HSEsol run on Pb2MnO4 (P-421c) finished: theoretical E_gap = 2.41 eV
r2SCAN+rVV10 run on CaWO4 (I41/a) (remark: without LO-TO splitting) finished: top zone-centre optical mode = 927 cm⁻¹; vs measured: highest zone-centre phonon 912 cm⁻¹ (scheelite, quoted from earlier observation)
AM05 run on zincblende GaSb (F-43m) finished: transverse optical phonon frequency at the Γ point = 218 cm⁻¹; vs measured: zone-centre TO phonon 228 cm⁻¹ (table mostly at 300 K)
r2SCAN0 run on perovskite MgNi3C finished: magnetization M = 0.18 μ_B/atom
DFT-PBE run on wolframite InTaO4 (P2/c) finished: ΔHf = -2.34 eV/atom
DFT-PBEsol run on tetragonal CsAuCl3 perovskite (I4/mmm) finished: ΔHf = -1.11 eV/atom
DFT-PBEsol run on Cs2AgBiBr6 double perovskite finished: modulus of elasticity in shear (isotropic) = 9.49 GPa, Young's modulus (isotropic average) = 25.5 GPa, aggregate Poisson's ratio = 0.341, C11 = 45.6 GPa, C12 = 17.2 GPa, C13 = 17.2 GPa; vs measured: Young's modulus 22.6 GPa, C11 44.5 GPa (by inelastic x-ray scattering, on a single crystal), C12 17.6 GPa (by inelastic x-ray scattering, on a single crystal)
revPBE run on C14 TiMn2 finished: mean atomic volume = 12.9 Å³ per atom; vs measured: volume 13.38 Å³/atom (diffraction)
MS2 run on trigonal SrGe2 finished: lattice parameter a = 4.096 Å, cell parameter along the c axis = 5.175 Å; vs measured: a = 4.104, c = 5.165 Å (experimental value quoted from Evers et al.)
revPBE+D3 run on NaCl-type LaS finished: mean atomic volume = 24.3 Å³ per atom; vs measured: volume 24.24 Å³/atom (diffraction)
DFT-PBE run on NaBa2Cu3S5 (C2/m) finished: lattice parameter a = 16.617 Å, lattice parameter b = 5.572 Å, cell parameter along the c axis = 10.419 Å, angle β between lattice vectors a and c = 98.46 degrees
RPBE run on BiVO2(SeO3)2 (P21/c) (remark: it relaxed far from the starting structure) finished: mean atomic volume = 21.0 Å³ per atom; vs measured: volume 13.71 Å³/atom (293 K, diffraction)
RPBE run on Zn2Mo3O8 (P63mc) finished: lattice parameter a = 5.849 Å, cell parameter along the c axis = 10.205 Å; vs measured: a = 5.773, c = 9.912 Å (18 K, diffraction)
AM05 run on Tl2TeBr6 (P4/mnc) finished: mean atomic volume = 34.5 Å³ per atom; vs measured: volume 33.10 Å³/atom (diffraction)
DFT (r2SCAN) run on rocksalt NiO finished: C33 = 402 GPa, C44 = 81.6 GPa, C66 = 81.6 GPa; vs measured: C44 110 GPa
optB88-vdW run on FeSb2O4 (P42/mbc) (remark: in its own antiferromagnetic order) finished: magnetization M = 0.00 μ_B/atom